DFT results

formula  symmetry  system  method  result  measured
NbMoS$_{4}$  Pmma  under 2 GPa pressure  PBE+D3(BJ)  a 11.62 Å; b 3.213 Å; lattice constant c 5.568 Å; theoretical density 5.065 g/cm3; mean NN distance 2.411 Å; mean distance between the niobium site and the 6 closest atoms 2.440 Å  -
ordered CuIn$_{0.5}$Al$_{0.5}$O$_{2}$  P$\bar{3}$m1  lattice parameters set to Cu$_{2}$GaAlO$_{4}$ values  GW (G0W0@PBE)  calculated minimum direct band gap 2.753 eV  -
SnSi$_{2}$  Imma  lattice parameters set to GeSi$_{2}$ values  GGA-PBEsol  mean NN distance 2.316 Å; mean distance between the tin site and the 4 closest atoms 2.566 Å  -
BiSi$_{2}$NbO$_{8}$  I$\bar{4}$m2  -  GGA-PBE  volume 11.8 A^3/atom  -
K$_{2}$AuYCl$_{6}$  Fm$\bar{3}$m  -  GGA-PBE  orientationally averaged effective hole mass (harmonic average) 0.847 m₀  -
Hf3P2S3  P-62m  +2.4% uniaxial strain along [11-20]  r²SCAN+rVV10  calculated bandgap energy 0.00 eV  -
NiVSbO₆  #9  lattice fixed to that of NiVBiO₆  GGA-PBEsol  mean NN distance 1.812 Å; mean distance between the antimony site and the 4 closest atoms 1.915 Å  -
WReTe4  -  sheet  revPBE  electron work function 4.25 eV  -
trigonal Te  P3221  -  PBEsol+D3  volume 30.9 A^3/atom  volume = 33.77 Å³/atom (diffraction)
ScHg₂Se₃F  P6̄m2, No. 187  -  PET-OMat-S (machine-learned potential)  lowest zone-center optical phonon frequency (negative if imaginary) -63.30 cm^-1  -
W2CoAl5  P4/mmm  +1% uniaxial strain along [100]  LAK  net spin moment 0.25 Bohr magnetons per atom  -
orthorhombic tridymite (SiO$_{2}$)  C222$_{1}$  +4.5% strain along the [010] axis, no transverse cell relaxation  HSE06@PBE  calculated minimum direct band gap 7.288 eV  unstrained SiO2 (P42/mnm): optical gap = 8.75 eV (single crystal, 290 K, optical absorption threshold)
TaGe$_{2}$  Fddd  -  GGA-PBEsol  density of states N(E) averaged over approximately E$_{F}$ ± 0.2 eV 0.398 states/eV per atom  -
ordered Ta$_{0.5}$Nb$_{0.5}$VO$_{5}$  Amm2  -  GGA-PBE  a 6.964 Å; b 6.990 Å; lattice constant c 9.132 Å; theoretical density 4.002 g/cm3; mean NN distance 1.778 Å; min. O–1NN distance 1.710 Å  -
MgVAsO6  Cm  -  GGA-PBEsol  volume 12.4 A^3/atom  -
Ga3Al2P3As2  R3m  -  GFN1-xTB (tight binding)  elastic stiffness constant C$_{44}$ 30.53 GPa; ν (Hill average) 0.275; Vickers hardness (empirical model) 5.177 GPa; aggregate compressional wave velocity V$_{P}$ 5.425 km s⁻¹; v$_{t}$ (polycrystal) 3.022 km s⁻¹; Debye temperature from elastic constants 355.5 K  -